{"formula": "Ta2Pt3S8", "sg": "Pbam, orthorhombic", "xc": "r2SCAN+rVV10", "volume [Å³/atom]": 19.8}
{"formula": "FeCo6", "sg": "R-3, rhombohedral", "xc": "Meep, on r2SCAN", "wire-grid extinction ratio at 248 nm [dB]": 18.7, "wire-grid transmittance at 248 nm [%]": 48}
{"formula": "TaNi6In", "sg": "P4/mmm, tetragonal", "xc": "r2SCAN", "ratio of the second-greatest to the greatest of the three principal plasma energies": 1, "share of sunlight that a flat surface absorbs [%]": 35, "transmittance of daylight through a film 10 nm thick [%]": 18, "plasmonic quality −ε1/ε2 at 633 nm": 0.41, "reflectance at 633 nm [%]": 68, "contrast of the reflectance between polarisations at 633 nm [points]": 5}
{"formula": "MgVO3", "sg": "Cmcm", "case": "temperature: 300, grain: 50, mass of: Mg, mass: 114.8", "xc": "Boltzmann equation in the hybrid HSE06, with Mg's mass set to 114.8", "remark": "without scattering by spins", "lattice thermal conductivity along b at 300 K by the Boltzmann equation in HSE06, with one element's mass changed [W/(m K)]": 9.31, "lattice thermal conductivity along c at 300 K by the Boltzmann equation in HSE06, with one element's mass changed [W/(m K)]": 14.13, "mean lattice thermal conductivity in grains of 50 nm at 300 K by the Boltzmann equation in HSE06, with one element's mass changed [W/(m K)]": 5.88}
{"formula": "V2Si2O7", "sg": "P-1, triclinic", "xc": "Boltzmann equation in r2SCAN+U", "remark": "without scattering by spins", "ratio of the lattice thermal conductivity in r2SCAN+U at 300 K in the best direction to that in the worst": 1.04, "lattice thermal conductivity in r2SCAN+U at 300 K in the worst direction [W/(m K)]": 7.25, "mean lattice thermal conductivity at 300 K by the Boltzmann equation in r2SCAN+U [W/(m K)]": 7.40}
{"formula": "Ni3TeO6", "sg": "R3, rhombohedral", "xc": "Boltzmann equation in the hybrid HSE06", "remark": "without scattering by spins", "ratio of the best direction's lattice thermal conductivity to the worst's at 300 K by the Boltzmann equation in HSE06": 1.01, "lattice thermal conductivity in its worst direction at 300 K by the Boltzmann equation in HSE06 [W/(m K)]": 11.82, "mean lattice thermal conductivity in HSE06 at 300 K [W/(m K)]": 11.93}
{"formula": "NbRhGe", "sg": "Pnma", "case": "(101) surface", "xc": "r2SCAN", "surface energy [J/m2]": 2.33}
{"formula": "double perovskite Sr2CaWO6", "sg": "P21/c, monoclinic", "xc": "HSE06", "calculated least direct gap [eV]": 4.70, "calculated band gap with spin-orbit coupling [eV]": 4.61, "experiment": "band gap 3.51 eV (double perovskite, powder, optical gap quoted from earlier work)"}
{"formula": "ScNbP", "sg": "Pnma, orthorhombic", "xc": "r2SCAN", "density [g/cm³]": 5.47, "energy above competing phases [meV/atom]": -33, "cohesive energy [eV/atom]": 5.78, "states at Fermi level [per eV per atom]": 0.42}
{"formula": "Fe2Pt3Al", "sg": "P4/mmm", "xc": "r2SCAN", "remark": "the magnetic order is undecided", "magnetic moment [μB/atom]": 1.19}
{"formula": "C14 NbFe2", "xc": "r2SCAN", "largest atomic moment [μB]": 2.60, "magnetisation [T]": 1.26, "size of the spin polarisation at Fermi level [%]": 44, "lead of parallel spins over the best other order [meV per magnetic atom]": 18}
{"formula": "NaGd2Se3", "sg": "Immm, orthorhombic", "case": "temperature: 300", "xc": "Boltzmann equation in PET-OMat, on a structure that the potential relaxed and DFT didn't", "remark": "without scattering by electrons or spins; metallic, and in good metals electrons carry most of the heat; the lattice part leaves out scattering by electrons, so may be too high", "lattice thermal conductivity along b at 300 K by the Boltzmann equation in a learned potential [W/(m K)]": 8.07, "lattice thermal conductivity along c at 300 K by the Boltzmann equation in a learned potential [W/(m K)]": 4.47}
{"formula": "Mg3Ni4Al2", "sg": "P-3m1", "xc": "r2SCAN", "spin polarisation of the current, negative for the minority spin [%]": 0.00, "lowest plasma frequency of any direction [eV]": 3.35, "highest plasma frequency of any direction [eV]": 5.03, "resistivity times mean free path [10⁻¹⁶ Ω m²]": 14.1, "resistivity times mean free path, along the best axis [10⁻¹⁶ Ω m²]": 11.5, "resistivity times mean free path, along the worst axis [10⁻¹⁶ Ω m²]": 26.2}
{"formula": "ZrGe2O6", "sg": "P-31m", "case": "temperature: 300", "xc": "HSE06", "lattice thermal conductivity along c at 300 K by the Boltzmann equation in HSE06 [W/(m K)]": 15.54}
{"formula": "PdAu4In2", "sg": "Cmmm, orthorhombic", "xc": "r2SCAN", "volume [Å³/atom]": 19.3}
{"formula": "TiMoB", "sg": "Cmcm, orthorhombic", "xc": "anisotropic Eliashberg theory in r2SCAN", "superconducting temperature by anisotropic Eliashberg theory in r2SCAN, with any correction for spin-orbit coupling [K]": 0.0}